Computed values

1. zinc-blende CdS, ε_biax = -3% in the (001) plane: PBE mean atomic volume 25.6 Å^3/atom; vs lab value: unstrained CdS (F-43m): volume = 24.81 Å³/atom (diffraction)
2. Cu3AgBr4 in P-43m, +2% biaxial strain in the (001) plane: PBE mean atomic volume 25.7 Å^3/atom
3. W3VS7Se in P3m1, +2% biaxial strain in the (0001) plane: PBE+D3(BJ) mean atomic volume 18.0 Å^3/atom
4. PdPtSi in F-43m, ε_biax = +1.5% in the (001) plane: PET-MAD-S 1.6 (machine-learned potential) mean atomic volume 15.5 Å^3/atom
5. CsCl-type AlNi: vdW-DF-cx mean atomic volume 11.8 Å^3/atom; vs lab value: volume = 11.96 Å³/atom (diffraction)
6. La3NbO7 in Cmcm: PBE mean atomic volume 15.2 Å^3/atom; vs lab value: volume = 15.01 Å³/atom (diffraction)
7. In2Al3N5 in R3m, -1% biaxial strain in the (0001) plane: PBEsol mean atomic volume 12.2 Å^3/atom
8. fcc Ru: PBE mean atomic volume 13.7 Å^3/atom; vs lab value: Ru (P63/mmc): volume = 13.57 Å³/atom (diffraction)
9. FeNi₂Pt in P2/m: PBE mean atomic volume 12.6 Å^3/atom
10. N₂ScY in P4/mmm: PBE mean atomic volume 13.2 Å^3/atom
11. Li2InPb in Fm-3m: PET-OMat-S (machine-learned potential) mean atomic volume 21.0 Å^3/atom
12. GeSi in P-6m2: AM05 mean atomic volume 21.3 Å^3/atom
13. NiO₆Sr₂Te in I4/m: SevenNet-0 (machine-learned potential) (remark: not the ground state) mean atomic volume 12.8 Å^3/atom; vs lab value: NiO6Sr2Te (C2/m): volume = 12.34 Å³/atom (diffraction)
14. Br₃Ce₂Cl₃ in Pm, -2.4% [010] uniaxial strain: PBE mean atomic volume 29.2 Å^3/atom
15. Mn₂SeTe in C222: PBEsol mean atomic volume 25.6 Å^3/atom
16. Cd₂SSe in P3m1, ε_biax = +0.8% in the (10-10) plane: PET-OMat-S (machine-learned potential) mean atomic volume 28.2 Å^3/atom
17. PtIn2 in Fm-3m: LAK mean atomic volume 23.1 Å^3/atom; vs lab value: volume = 21.48 Å³/atom (diffraction)
18. AuCs in Pm-3m, -0.75% [111] uniaxial strain: LDA mean atomic volume 33.2 Å^3/atom; vs lab value: unstrained AuCs (Pm-3m): volume = 38.60 Å³/atom (293 K, diffraction)
19. body-centered tetragonal Sn in I4/mmm: SCAN mean atomic volume 26.9 Å^3/atom; vs lab value: volume = 29.51 Å³/atom (diffraction)
20. BeCl2 in P-3m1: PBE+D3 mean atomic volume 17.7 Å^3/atom; vs lab value: BeCl2 (Ibam): volume = 22.58 Å³/atom (diffraction)
21. ClPSi in P1, +1.6% [001] uniaxial strain: r2SCAN+D3(BJ) mean atomic volume 26.5 Å^3/atom
22. C₂NbSi₂Ti₃ in Pmmm, under 16 GPa pressure: PET-OMat-S (machine-learned potential) mean atomic volume 12.1 Å^3/atom
23. body-centered cubic Pd: AM05 mean atomic volume 14.6 Å^3/atom; vs lab value: Pd (Fm-3m): volume = 14.71 Å³/atom (diffraction)
24. beta-Ag₃O₄V, under 4 GPa pressure: PET-OMat-S (machine-learned potential) mean atomic volume 15.1 Å^3/atom; vs lab value: Ag3O4V (C2/c) at ambient pressure: volume = 14.55 Å³/atom (153 K, diffraction)
25. rhombohedral GeTe, ε_biax = +1.5% in the (0001) plane: PBEsol mean atomic volume 26.7 Å^3/atom; vs lab value: unstrained GeTe (Fm-3m): volume = 27.16 Å³/atom (diffraction)
26. NbO₄Ta in P2₁/c, ε_biax = -0.5% in the (010) plane: r2SCAN mean atomic volume 11.7 Å^3/atom
27. B2 CoAl in Pm-3m, at 20 GPa: PBE mean atomic volume 10.6 Å^3/atom
28. Mn₃O₆Ti in R3: MACE-MPA-0 (machine-learned potential) mean atomic volume 11.1 Å^3/atom
29. AgCdCu in Imma: PBEsol mean atomic volume 16.4 Å^3/atom
30. cubic perovskite I₃PbRb: PBE mean atomic volume 52.1 Å^3/atom
31. BaO₆SrTi₂ in Pmm2, +0.8% [001] uniaxial strain: r2SCAN mean atomic volume 12.5 Å^3/atom
32. Cd₅Pt₅Sr₂ in P-6m2: PBE mean atomic volume 21.6 Å^3/atom